DFT results

Rb2AgF5 (P4/mmm) / r²SCAN / volume 19.6 Å³/atom
rhombohedral Cu3AsSeS3 (R3m) / PET-OMat-S (machine-learned potential) / volume 19.5 Å³/atom
ScAlN2 (I41/amd), at 12 GPa / TM / volume 9.5 Å³/atom
NaBaYWO6 (F-43m) / MACE-MPA-0 (machine-learned potential) / volume 14.9 Å³/atom
trigonal Zr2WS2Se4 (P3m1) / GFN1-xTB (tight binding) (remark: doubtful: it relaxed to a cell whose proportions differ from the given one's by over 8%) / volume 21.7 Å³/atom
rhombohedral Al5P2As2Bi (R3m), -1% biaxial strain in the (0001) plane / PET-OMAD-S (machine-learned potential) / volume 23.0 Å³/atom
trigonal AgAlSe2 (P3m1), +0.5% uniaxial strain along [1-100] / HSE / volume 21.5 Å³/atom; vs measured: unstrained AgAlSe2 (I-42d): volume 23.83 Å³/atom (diffraction)
cubic AuSb (Fm-3m) / r²SCAN / volume 23.1 Å³/atom
RbMgAsBr5Cl (P1) / BEEF-vdW / volume 35.5 Å³/atom
rhombohedral Ba2LaTaSe6 (R-3) / HSE / volume 30.8 Å³/atom
Heusler TaNi2Al, +0.5% biaxial strain in the (001) plane / EAM (force field) / volume 13.7 Å³/atom
trigonal BeZn2Te3 (P3m1), at 1.5 GPa / PET-MAD-S 1.6+D3(BJ) (machine-learned potential) / volume 25.4 Å³/atom
hexagonal BaPt2Cu3 (P6/mmm) / SG4 / volume 17.3 Å³/atom
tetragonal ZnHfN2 (I-42d) / WC / volume 13.3 Å³/atom
monoclinic ordered Ge0.2Si0.8C (Cm) / GGA-PBEsol / volume 11.0 Å³/atom
Ba2ZnO3 (Immm) / MACE-MPA-0 (machine-learned potential) / volume 17.7 Å³/atom; vs measured: Ba2ZnO3 (C2/c): volume 17.36 Å³/atom (diffraction)